Crystal; Space group; Case; Method; Remark; Average electron effective mass [m₀]; lab value
Cd3Be5S4Se4; P3m1; at 4 GPa; PBEsol; -; 0.21; -
RbBaCl3; P4/mbm, no. 127; -; BEEF-vdW; -; 0.49; -
Rb2TeBr2Cl2I2; C2/m, no. 12; -; r²SCAN; doubtful; 0.58; -
A-type Y2O3; P-3m1, no. 164; -3% uniaxial strain along [11-20]; GLLB-SC; -; 0.91; -
ZrMo2O8; C2/m; +1.6% uniaxial strain along [001], other dimensions held; TASK; -; 1.05; -
ZrGeSi2O8; P3; -; PBEsol; -; 0.70; -
Sr2Bi2O2Se3; C2/m; +3% biaxial strain in the (001) plane; PBEsol; doubtful; 0.29; -
SnSSe; Ima2, no. 46; -; r2SCAN+rVV10; -; 0.59; -
Bi2S3; P21/m, no. 11; on the lattice of Bi2Se3; r²SCAN; doubtful; 0.26; Bi2S3 (Pnma): electron mass = 0.76 m_e (polycrystal, 3.4e+19 carriers per cm³, 295 K)
2H-GaP; -; -; LMBJ; -; 0.22; GaP (zincblende, F-43m): electron mass = 0.35 m_e
ScOI; C2/m; -3% biaxial strain in the (100) plane, other dimensions held; r2SCAN+D3(BJ); -; 1.49; -
Mg2PdO4; Cmmm, no. 65; -; r²SCAN; doubtful; 0.74; -
Cd5Pb3S7Te; Cm; -; WC; -; 0.51; -
ordered AlP0.5As0.5; R3m, no. 160; -; mBEEF; doubtful; 0.33; -
monoclinic ZrO2; P21/c, no. 14; +1.5% shear strain between [010] and [100]; LAK; doubtful: the k-points may have missed a band edge, or a crossing of bands; 1.92; -
Sr2TeSe2; I4/mmm; -; PBEsol; -; 0.30; -
SiH4; I-43m; -2.4% biaxial strain in the (111) plane; rVV10; doubtful; 0.79; -
NaTl2TaSe4; I-42m, no. 121; -; HSE06; -; 0.80; -
NaNbO3; P4mm, no. 99; +1.8% shear strain between [001] and [110]; HSE06; -; 0.47; -
LiCdBN2; I-4m2, no. 119; -; TASK; -; 0.47; -
Lu2S3; Pnma, no. 62; -; r²SCAN; -; 0.43; -
ordered Cd0.25Zn0.75Se0.75Te0.25; R3m, no. 160; -; SOGGA; -; 0.07; -
MgGaBSe2STe; P1, no. 1; -; HSE06; doubtful; 0.24; -
InGa2TeSe2; -; 2D sheet; LDA; -; 0.15; -
C7H5NS5; P-1, no. 2; -; vdW-DF-cx; doubtful: the cells may differ in a second way, such as a distortion that only some of them made, so their differences needn't come from the stated change; 1.63; -
NaPuCO5; P63/mmc; +2.4% biaxial strain in the (11-20) plane; PBEsol; doubtful; 4.81; -
ordered W0.5Mo0.5S0.5Te1.25Se0.25; Cm, no. 8; +3% biaxial strain in the (001) plane, other dimensions held; rev-vdW-DF2; doubtful; 0.60; -
La2PbHfO6; R3; -; r²SCAN; -; 2.05; -
Cu2NbVO6; R3, no. 146; -; EV93; doubtful; 2.22; -
SnBi4S7; Cm, no. 8; -4.5% uniaxial strain along [100]; r²SCAN; -; 0.23; -
LaY3Hf4O14; R-3m; -1.5% biaxial strain in the (0001) plane; PBEsol; -; 0.66; -
C3H9BrSn; P21/m, no. 11; -; HSE06+D3; -; 0.55; -